First-principles data

According to DFT (PBE), Fe5Co4Pt2Ni3 (P4mm) (+3% uniaxial strain along [001]) has a V/N of 12.1 Å³/atom.

According to WC, MoNb (Cmmm) has an electronic DOS in a window of about ±0.2 eV centered on the Fermi energy of 0.604 states/eV per atom and a Fermi-surface average of vF of 7.926 10⁵ m/s.

According to DFT (PBEsol), SiGe (P3m1) (at 3 GPa) has a volume change of -3.346 %.

According to DFT (r2SCAN), GaN₈Sc₄Y₃ (Pmmm) (+2% axial strain in the [100] direction) has a V/N of 12.6 Å³/atom.

At the SevenNet-0 (machine-learned potential) level, F₇HSr₃Zn (Amm2) (remark: without LO-TO splitting) shows a highest Γ-point phonon frequency of 904 cm^-1.

In the lab, Cr2O3 (R-3c) shows an ordered moment of 2.76 μB (corundum, for Cr, extrapolated to 0 K). According to WC, Cr₂O₃ (R-3c) has a largest local spin magnetic moment μ_spin of 2.689 Bohr magnetons.

According to DFT (PBE), ordered Ta₀.₅Nb₀.₅N (Amm2) has a V/N of 10.7 Å³/atom.

At the DFT (r2SCAN) level, SnGeSi2O8 (P1) (+1.5% uniaxial strain along [001]) shows a V/N of 18.0 Å³/atom.

According to DFT (PBE), Al2TaPO8 (P2) has a direction-averaged hole mass mh (harmonic mean) of 1.743 m_0.

At the HSE06@PBE level, Ca₃CdO₄ (Cmmm) (-1.5% axial strain in the [100] direction) shows a calculated band-gap energy of 4.29 eV.

At the DFT (PBEsol) level, AlCZn (F-43m) shows a lowest q = 0 optical phonon frequency ν_opt (minus sign if imaginary) of 191.1 cm^-1.

At the DFT (PBE) level, In2AsSb (P-4m2) shows a unit-cell parameter a of 5.669 angstrom, a lattice constant c of 3.206 angstrom, a ρ of 6.870 g cm⁻³ and a mean nearest-neighbour (NN) spacing of 2.920 angstrom.

At the MACE-MPA-0 (machine-learned potential) level, O₆RuSr₂Zr (I4/m) (+0.8% axial strain in the [001] direction) shows a strain-induced change in total energy of 0.607 meV atom⁻¹ and a uniaxial stress σ (positive in tension) of 1.790 GPa.

According to revPBE, SrZnOsO4 (I4mm) has an electronic DOS in a window of about ±0.2 eV centered on the Fermi energy of 0.426 states/eV per atom.

In the lab, unstrained N4Si3 (P63/m) shows a volume of 10.39 Å³/atom (200 K, diffraction). At the GFN1-xTB (tight binding) level, willemite-II N₄Si₃ (I-43d) ((111)-plane biaxial strain: +1.2%) shows a V/N of 10.6 Å³/atom.

According to DFT (r2SCAN), a sheet of SnO (+1.2% uniaxial strain along a shortest lattice vector) has an electron affinity χ of 2.31 eV.

According to DFT (LDA), ordered Si₀.₅Sn₀.₅ (R-3m) (remark: doubtful: the gap is so narrow that the bands may be crossed or inverted) has a calculated band-gap energy of 0.14 eV.

At the PBE+U level, NaGd3GeS7 (P63) shows a largest local spin magnetic moment μ_spin of 6.860 Bohr magnetons.

Experimentally, CSi (3-layer polytype, F-43m) has a highest zone-centre phonon of 795 cm⁻¹ (Raman). At the PET-OMat-S (machine-learned potential) level, 4H-CSi (remark: without LO-TO splitting) shows a highest Γ-point phonon frequency of 903 cm^-1.

At the mBJ level, InO₆Sc₃ (R3) shows an average electron effective mass of 2.48 m_0.

According to DFT (LDA), Hg₃S₂Se (P3m1) (at 4 gigapascals) has a V/N of 24.4 Å³/atom.

According to GLLB-SC, Bi₃SSbTe₅ (P1) has an average electron effective mass of 0.17 m_0.

At the MEAM (force field) level, Co₅Pd₃ (P-6m2) shows a V/N of 12.6 Å³/atom.

When Mo2Se3Te (alloy, P63/mmc) is measured, the optical gap is 1.42 eV (1 layer, photoluminescence peak). According to GW (G0W0@PBE), Mo2Se3Te (P3m1) (-3% biaxial strain in the (0001) plane) (remark: doubtful) has a calculated band-gap energy of 0.85 eV.